DFT results

[r²SCAN+D3] β-alumina (Al11NaO17): cell volume per atom = 10.5 Å3/atom [measured: volume 10.53 Å³/atom (diffraction)]
[optB86b-vdW] C15 CaAl2 (space group Fd-3m): bulk elastic modulus = 59 GPa [measured: bulk modulus 47 GPa]
[r²SCAN+D4] rock-salt CsF (space group Fm-3m): low-frequency dielectric constant = 8.2 [measured: static permittivity 8.22 (NaCl structure, 350 K)]
[r²SCAN+D3] α-ZnLiPO4: formation energy per atom = -2.35 eV atom⁻¹
[OFR2] V (space group Im-3m): longitudinal velocity of sound = 6.09 km s⁻¹, shear-wave speed = 2.21 km s⁻¹, Debye temperature = 309 K [measured: longitudinal speed of sound 6023 m/s, or 6.023 km/s (293 K), transverse speed of sound 2.78 km/s (polycrystal, 293 K), Debye temperature 390 K]
[r2SCAN meta-GGA] Gd2Ba3P4S16 (space group Pbcn): cell length a = 19.313 angstrom, b-axis lattice constant = 10.374 angstrom, cell parameter along the c axis = 12.767 angstrom [measured: a = 19.127, b = 10.28, c = 12.648 Å (293 K, diffraction, on the paper's own axes)]
[PBE+U] kotoite-type Ni3B2O6: electronic part of the relative permittivity (εel) = 3.86
[DFT (PBE)] rock-salt CaO (space group Fm-3m): bulk elastic modulus = 105 GPa [measured: bulk modulus 114.7 GPa (cubic)]
[r²SCAN+rVV10] Bi2Mo3O12 (space group P21/c): cohesive energy (Ec) = 5.32 eV atom⁻¹
[r2SCAN meta-GGA] L21 MnCo2Ge: formation energy per atom = -0.27 eV atom⁻¹ [measured: formation enthalpy -126.4 kJ/mol (powder, 298 K, high-temperature direct synthesis calorimetry)]
[optB86b-vdW] half-Heusler CdLiP: cell volume per atom = 18.8 Å3/atom
[MS2] trirutile ZnSb2O6: formation energy per atom = -1.46 eV atom⁻¹